Simulation summary

Calculations on BaGaAs (P3m1) with mTASK yield a theoretical bandgap of 0.68 eV.
Calculations on TiNbGaAl (Pmmm) (-2% biaxial strain in the (100) plane) with PET-OMat-S (machine-learned potential) yield a volume of 16.0 Å^3/atom.
With SevenNet-l3i5 (machine-learned potential), we obtain for Ni3In2Sn (R32) a modulus of rigidity (Hill average) of 22.98 GPa, a Hill-averaged Young's modulus of 64.31 GPa, a max. Γ phonon freq. (computed cell) of 228.5 1/cm, a NiSn–NiIn mixing energy (P63/mmc endmembers as reference) of -5.502 meV per atom, a Voigt-Reuss-Hill Poisson ratio ν_VRH of 0.399 and an isotropic aggregate VP of 4.080 km s⁻¹.
With HSE06+BSE, we obtain for β-LuBO3 (remark: doubtful) a lowest direct exciton binding energy of 1.233 eV, an EX (lowest bright state) of 6.148 eV and a refractive index at λ = 589 nm from the Bethe–Salpeter equation of 1.882.
Calculations on ScZnGaGe (Pmmm) with MACE-MPA-0 (machine-learned potential) yield a volume of 17.1 Å^3/atom.
With MACE-MPA-0 (machine-learned potential), we obtain for NiGa2S4 (I-4) an incompressibility of 37 GPa.
With r²SCAN, we obtain for Sr3PbSe4 (P4/mmm) (-1% biaxial strain in the (001) plane) a unit-cell edge length a of 4.373 angstrom, a unit-cell edge length c of 12.56 angstrom, a ρ_calc of 5.433 g/cm³, a mean nearest-neighbour distance of 3.093 angstrom, a minimum first-shell coordination distance d_min of Sr of 3.093 angstrom and a longest Sr–neighbour distance in the first coordination sphere of 3.167 angstrom.
With PET-OMat-S (machine-learned potential), we obtain for Ba2TiFeO6 (Fm-3m) an isotropic aggregate VP of 6.190 km s⁻¹, an isotropic aggregate VS of 3.469 km s⁻¹ and a Debye temperature derived from elastic moduli of 484.7 K.
Calculations on InGaPSb (R3m) (+3.6% uniaxial strain along [0001]) with r²SCAN yield a unit-cell edge length a of 4.222 angstrom, a unit-cell edge length c of 43.47 angstrom, a ρ_calc of 5.009 g/cm³, a mean nearest-neighbour distance of 2.599 angstrom, a minimum first-shell coordination distance d_min of Ga of 2.540 angstrom and a longest Ga–neighbour distance in the first coordination sphere of 2.729 angstrom.
With HSE06+D3(BJ), we obtain for AsSeBr (P6_3mc) a theoretical minimum vertical band gap of 1.653 eV.
Calculations on SrMgZn2 (R-3m) with HISS (remark: without LO-TO splitting) yield a highest phonon wavenumber at q = 0 (without LO–TO splitting) of 278 1/cm.
Calculations on AuSbS2 (P-1) with r²SCAN yield an E_form of -0.19 eV per atom.
With B3PW91, we obtain for AgAlO2 (P6_3/mmc) a theoretical minimum vertical band gap of 4.461 eV.
Calculations on InAlWO6 (P-31c) (+3% biaxial strain in the (0001) plane, other dimensions held) with r²SCAN+D3(BJ)-ATM yield a static dielectric constant of 29.6.
Calculations on Al5PAsSb3 (Imm2) (at 3 GPa) with SevenNet-l3i5+D3(BJ) (machine-learned potential) yield a volume of 24.8 Å^3/atom.
With LDA, we obtain for Ca2Mg2SeS3 (Amm2) an average high-frequency dielectric constant of 5.347 and a n∞ (orientational average) of 2.312.
Calculations on HfTa2V3C3 (P3m1) with PET-OMat-S (machine-learned potential) yield a C44 of 61.82 GPa, a Voigt-Reuss-Hill Poisson ratio ν_VRH of 0.317, an isotropic aggregate VP of 5.459 km s⁻¹, an isotropic aggregate VS of 2.827 km s⁻¹ and a Debye temperature derived from elastic moduli of 402.7 K.
Calculations on CrPt (P4/mmm) with LDA (remark: not the ground state; doubtful) yield a lowest zone-centre optic mode frequency (negative when imaginary) of 171.1 1/cm.
With r²SCAN, we obtain for LaZnAl (Imm2) (+2% biaxial strain in the (001) plane, other dimensions held) an average DOS within approximately ±0.2 eV of the Fermi level of 0.425 states/eV per atom, a strain-induced change in total energy of 8.156 meV per atom and an average in-plane stress (σxx + σyy)/2 (tensile > 0) of 2.726 GPa.
Calculations on CuPdP (F-43m) with r²SCAN yield an average DOS within approximately ±0.2 eV of the Fermi level of 0.477 states/eV per atom, a mean carrier speed at the Fermi energy of 8.090 10⁵ m/s, a direction-averaged Drude plasma frequency of 7.588 eV and a ⟨ρλ⟩ (orientational average) of 7.010 10⁻¹⁶ Ω m².
With PBEsol, we obtain for SrLi2Al3 (P6/mmm) a volume of 20.0 Å^3/atom.
Calculations on In2B3AsBi4 (R3m) with r²SCAN yield a ρ_calc of 7.867 g/cm³, a mean nearest-neighbour distance of 2.443 angstrom, a unit-cell edge length a of 3.541 angstrom, a unit-cell edge length c of 68.39 angstrom and an average of the 4 shortest interatomic distances from the B site of 2.280 angstrom.
With r²SCAN, we obtain for Cs2TeF4Br2 (I4/mmm) a ρ_calc of 3.663 g/cm³, a mean nearest-neighbour distance of 2.429 angstrom, a unit-cell edge length a of 7.675 angstrom, a unit-cell edge length c of 9.686 angstrom and an average distance from Cs to its 4 nearest neighbors of 3.003 angstrom.
Calculations on zinc-blende SiGe (F-43m) (+2.4% shear strain between [001] and [110]) with r²SCAN yield a mean nearest-neighbour distance of 2.387 angstrom, a minimum first-shell coordination distance d_min of Si of 2.387 angstrom and a longest Si–neighbour distance in the first coordination sphere of 2.415 angstrom.
Calculations on LuPd (Cmcm) with r²SCAN+SOC yield a volume of 20.8 Å^3/atom. In experiments on LuPd (Pm-3m), the volume is 19.91 Å³/atom (diffraction).
With PBEsol, we obtain for VMn2 (I4/mmm) a volume of 11.1 Å^3/atom.
Calculations on Bi3AlSe6 (R3m) with r²SCAN+D3(BJ) yield a harmonic average of the effective mass of holes over crystal directions of 0.432 m0.
Calculations on RbMgSbCl6 (P312) with r²SCAN+rVV10 (remark: doubtful) yield an electron effective mass m* of 1.37 m0.
Calculations on AlB2-type VB2 (+4.5% shear strain between [0001] and [1-100]) with PBEsol+DMFT yield a maximum PM-phase persistent d-shell moment of 0.138 μ_B, a largest equal-time local magnetic moment of any d shell of 1.762 μ_B and a mass enhancement m*/m of 1.188.
With WC, we obtain for ZnPt2In (Pmm2) an average DOS within approximately ±0.2 eV of the Fermi level of 0.272 states/eV per atom and a mean carrier speed at the Fermi energy of 10.64 10⁵ m/s.
With PET-MAD-S 1.6+D3(BJ) (machine-learned potential), we obtain for TiGe2C3 (P6_3mc) (remark: without LO-TO splitting) a highest phonon wavenumber at q = 0 (without LO–TO splitting) of 743 1/cm.
With HSEsol, we obtain for YInCO (R-3m) a theoretical minimum vertical band gap of 1.240 eV.